First-principles data

ZrTiTa2Si2 (space group Amm2), at 3 GPa
functional: LDA
density of states within about 0.2 eV of the Fermi level: 0.857 states/eV per atom

ScGaAl2O6 (space group R3)
functional: GW (G₀W₀@PBE)
calculated band gap: 6.5 eV

tetragonal GeSc₂Te₄ (space group I4̄m2, No. 119)
functional: r2SCAN
volume: 29 Å³/atom

monoclinic Zr₂NbN₃ (space group C2/m, No. 12)
functional: MACE-MPA-0 (machine-learned potential)
energy relative to the Immm order: 6.251 meV/atom

LiBr, 2D sheet, biaxially strained in plane by +3.2%
functional: LAK
lowest optical phonon at the zone centre (negative if imaginary): 82.34 cm⁻¹

orthorhombic Na₅LiS₆ (space group Amm2, No. 38), at 0.5 GPa
functional: PET-OMat-S+D3(BJ) (machine-learned potential)
lowest optical phonon at the zone centre (negative if imaginary): -37.10 cm⁻¹

cubic WS₃ (space group Pm3̄m, No. 221), under biaxial strain of +2.4% in the (111) plane
functional: optB88-vdW
remark: doubtful
energy relative to the unstrained cell: 9.448 meV/atom

cubic NaNdZr₂O₆ (space group Fm3̄m, No. 225)
functional: LAK
magnetic moment: 0.3 μB/atom

monoclinic NaCrSe₂ (space group C2/m, No. 12), at 2 GPa
functional: mBJ
remark: not the ground state
magnetic moment: 0.0 μB/atom
observed: NaCrSe2 (R-3m) at ambient pressure: saturation moment per atom = 0.75 μB (single crystal, in a saturating field, 2 K, SQUID magnetometry)

monoclinic AgCrS₂ (space group C2/m, No. 12), under biaxial strain of -1.2% in the (001) plane
functional: PBEsol
magnetic moment: 0.0 μB/atom

orthorhombic Cd₄SSe₂Te (space group Pmm2, No. 25), uniaxially strained by -2% along [010]
functional: optB88-vdW
energy relative to the unstrained cell: 1.445 meV/atom
uniaxial stress, positive in tension: -0.797 GPa

tetragonal LaB₁₂Pb (space group P4/mmm, No. 123), +2% biaxial strain in (001), no Poisson relaxation
functional: PBEsol
mean distance to the nearest neighbour: 1.900 Å
shortest distance from La to its first shell of neighbours: 3.084 Å
longest distance from La to its first shell of neighbours: 3.114 Å

ZnSe (space group P3m1)
functional: PBE0@PBE
calculated smallest direct gap: 3.033 eV
observed: ZnSe (F-43m): band gap = 2.7 eV (bulk)

tetragonal BaSrTiHfO₆ (space group I4̄, No. 82), +2% biaxial strain in (110), no Poisson relaxation
functional: HSE06
calculated band gap: 3.9 eV

tetragonal Ta₂O₅ (space group I4/mmm, No. 139), at 5 GPa
functional: LDA
volume: 18 Å³/atom
observed: Ta2O5 (Pmmm) at ambient pressure: volume = 12.73 Å³/atom (diffraction)

orthorhombic Ge₂ZrHfO₆ (space group Pmm2, No. 25)
functional: r2SCAN
remark: doubtful
hole mass (harmonic mean over directions): 0.744 m_e

hexagonal Ti₆BSi₂ (space group P6̄2m, No. 189), under biaxial strain of -0.8% in the (0001) plane
functional: r2SCAN
volume: 14 Å³/atom
observed: unstrained Ti6BSi2 (P-62m): volume = 14.86 Å³/atom (diffraction)

hexagonal Au₄Ge₃Si₃ (space group P6̄m2, No. 187)
functional: rSCAN
remark: doubtful: it includes the strain energy of another functional's geometry
formation energy: 0.3 eV/atom

rhombohedral CoNi₄Si₁₀ (space group R3̄m, No. 166)
functional: rev-vdW-DF2
density of states within about 0.4 eV of the Fermi level: 0.242 states/eV per atom

TaNb3CP3 (space group R3m)
functional: PBEsol
remark: doubtful: it includes the strain energy of another functional's geometry
formation energy: -0.7 eV/atom

B2 AuZn (space group Pm3̄m, No. 221), under biaxial strain of +1% in the (001) plane
functional: PBEsol
volume: 15 Å³/atom
observed: unstrained AuZn (Pm-3m): volume = 15.48 Å³/atom (diffraction)

Ni4AgCuSn2 (space group P4/mmm)
functional: PET-OMat-S (machine-learned potential)
lowest optical phonon at the zone centre (negative if imaginary): 56.49 cm⁻¹

cubic Pb₂NiWO₆ (space group Fm3̄m, No. 225), uniaxially strained by -1% along [001]
functional: HSE06
calculated band gap: 3.5 eV

Ga5P4As (space group R3m)
functional: PET-OMAD-S (machine-learned potential)
formation energy: -0.4 eV/atom

SrPbTi2O6 (space group I4mm)
functional: MACE-MPA-0 (machine-learned potential)
volume: 13 Å³/atom

Ti3VO8 (space group P-4m2)
functional: PBE
volume: 12 Å³/atom

tetragonal NaCuO (space group P4/mmm, No. 123)
functional: PBEsol
remark: doubtful
lattice constant c: 3.589 Å

monoclinic InAuS₃ (space group C2/c, No. 15), under biaxial strain of -1.2% in the (100) plane
functional: PBE
calculated smallest direct gap: 0.664 eV

beta-pyrochlore CsOs₂O₆
functional: r2SCAN
remark: doubtful
shortest distance from Os to its first shell of neighbours: 1.916 Å
longest distance from Os to its first shell of neighbours: 1.916 Å

HfTiO4 (space group P21/m), +2.4% biaxial strain in the (010) plane
functional: PBE
longest distance from Ti to its first shell of neighbours: 2.044 Å
strain normal to the (010) plane: -1.427 %

Sc4CdPb (space group P-6m2)
functional: PBEsol
lattice constant a: 5.010 Å
lattice constant c: 6.188 Å
density: 6.165 g/cm³
mean distance to the nearest neighbour: 2.953 Å
shortest distance from Pb to its first shell of neighbours: 2.893 Å
longest distance from Pb to its first shell of neighbours: 3.285 Å

rhombohedral In₄AlP₂Sb₃ (space group R3m, No. 160), +2.25% biaxial strain in (0001), no Poisson relaxation
functional: PBEsol
energy relative to the unstrained cell: 10.55 meV/atom
mean in-plane stress, positive in tension: 2.423 GPa